Calculated properties

Al2Pt intermetallic (#36) was studied in DFT (LDA), where its density of states within about 0.2 eV of the Fermi energy equals 0.269 states/eV per atom.
strontium lead bismuth oxide (SrPbBi4O8) (#8) was studied in r2SCAN+D3(BJ), where its formation energy from the elements equals -1.6 eV per atom.
When V2Mn2O7 (alpha, triclinic, P-1) is measured, the ordered moment is 5.19 μB (single crystal, for Mn, 4 K, single-crystal neutron diffraction refinement). Within WC+U, β-V2Mn2O7 is found to have a largest atomic spin magnetic moment of 4.407 μB.
TaCr2Ga intermetallic (#123) was studied in DFT-PBEsol, where its magnetization M equals 0.6 Bohr magnetons per atom.
Within DFT-HSE06, BaCaCuZn4Ge3 (P-4m2) (+3% biaxial strain in the (001) plane) is found to have a volume of 21 Å³/atom.
Within DFT-PBEsol, Ni3B2 (Immm) is found to have a calculated VBM–CBM gap of 0.0 eV.
ordered ZnS0.6Se0.4 (#8) was studied in rSCAN, where its calculated smallest direct gap equals 2.235 eV.
Within DFT-r2SCAN, Co8Li3ZnGe4 (I4/mmm) is found to have a bulk modulus B_0 of 136 GPa.
AlBSb2 (#160) (+2.25% biaxial strain parallel to (10-10)) was studied in DFT-r2SCAN (remark: doubtful: two programs disagree under PBEsol), where its strain energy equals 11.50 meV per atom.
In experiments on unstrained SiC (6H, P63mc), the hole mass is 1 m_e. Within r2SCAN+D3(BJ), 21H-SiC (#156) (+2% (0001) biaxial strain, out-of-plane dimension fixed) is found to have a hole effective mass (harmonic mean over directions) of 0.549 m0, a strain energy of 15.68 meV per atom and a mean in-plane stress σ_∥ (positive = tensile) of 11.75 GPa.
Within DFT-r2SCAN, Mo2IrPt5 (Amm2) (-1% biaxial strain in the (001) plane) is found to have a density of states within about 0.2 eV of the Fermi energy of 0.778 states/eV per atom, a strain energy of 4.948 meV per atom and a mean in-plane stress σ_∥ (positive = tensile) of -5.146 GPa.
TaNbN2 (P3m1) was studied in DFT-PBEsol, where its formation energy from the elements equals -0.9 eV per atom.
Ta2VTiHfC5 (#6) (+2.4% biaxial strain parallel to (001)) was studied in r2SCAN+SOC, where its density of states within about 0.4 eV of the Fermi energy equals 0.318 states/eV per atom.
Within SevenNet-0 (machine-learned potential), BiBaSbO6 (#149) is found to have a lowest optical phonon frequency at Γ (imaginary shown as negative) of 85.17 1/cm.
In experiments on unstrained Sr2CuO3 (Immm), the volume is 14.54 Å³/atom (diffraction). Sr2CuO3 (Immm) (+1.5% biaxial strain in the (100) plane) was studied in SevenNet-0 (machine-learned potential), where its volume equals 15 Å³/atom.
TiPtCo2 intermetallic (#11) was studied in r2SCAN+rVV10, where its density of states within about 0.2 eV of the Fermi energy equals 0.656 states/eV per atom, its spin polarization P close to the Fermi level equals -28.81 % and its largest atomic spin magnetic moment equals 1.740 μB.